PBEsol+SOC gives a (110)-oriented tetragonal Ti₅Co₃Al₂ surface in No. 123 (4.0 Å thick film) a surface energy σ of 1.9 J/m2.
PBEsol predicts that Ga in Cmcm has a lattice constant a of 2.713 Å, a lattice constant b of 8.068 Å, a c-axis lattice parameter of 3.317 Å, a density of 6.378 g/cm3, a mean NN distance of 2.709 Å and a minimum distance between any two atoms of 2.709 Å. Experimentally, it has a = 2.9, b = 8.13, c = 3.17 Å (257 K, diffraction, on the paper's own axes). Experimentally, Ga (orthorhombic, Cmce) has a density of 5.9 g/cm³ (293 K).
optB88-vdW gives a molybdenum-for-rhodium substitution (MoRh) in L12 TaRh₃ (sublattice concentration 1/24) a near-Fermi-level density of states (DOS, window half-width ≈ 0.4 eV) of 0.650 states/eV per atom.
PBEsol gives Hf3Cu4Si4 in Immm a ΔEf of -0.6 eV atom⁻¹.
MS1 predicts that an antimony-for-silicon substitution (SbSi) in hexagonal SrRh₆Ge₃Si in No. 187 (sublattice concentration 1/6) (remark: doubtful: it includes the strain energy of another functional's geometry) has a substitutional energy of 1.4 eV.
HSE06 gives triclinic ordered OsAl₀.₅In₀.₅O₄ in No. 2 (remark: doubtful) a magnetization M of 0.2 Bohr magnetons per atom.
HISS gives Hf2NbSe3Te3 in P1 a near-Fermi-level density of states (DOS, window half-width ≈ 0.4 eV) of 0.318 states/eV per atom.
rMS-RPBEl predicts that Hg3S2Se in P3m1 has a theoretical bandgap energy of 0.0 eV.
LDA gives a neutral Zr-on-Hf antisite in HfZr2S6 in P-3m1 (36-atom cell, from the pure elements) (remark: doubtful: it includes the strain energy of another functional's geometry) a defect formation enthalpy ΔHf of -0.3 eV.
PBEsol predicts that a neutral vacant lanthanum site (VLa) in hexagonal LaIr₃Ni₂ in No. 191 (36-atom simulation cell, with respect to the elemental phases) has a defect formation enthalpy ΔHf of 6.6 eV.
PBEsol+DMFT predicts that tetragonal Ta₂VPd₉ in No. 123 (remark: not the ground state) has a max. long-lived d moment (PM state) of 3.075 μ_B and a highest instantaneous on-site magnetic moment of the d electrons of 3.264 μ_B.
HSE06 gives a (001)-oriented monoclinic CoCu₂ surface in No. 10 (12.3 Å thick film) an E_vac − EF of 4.8 eV.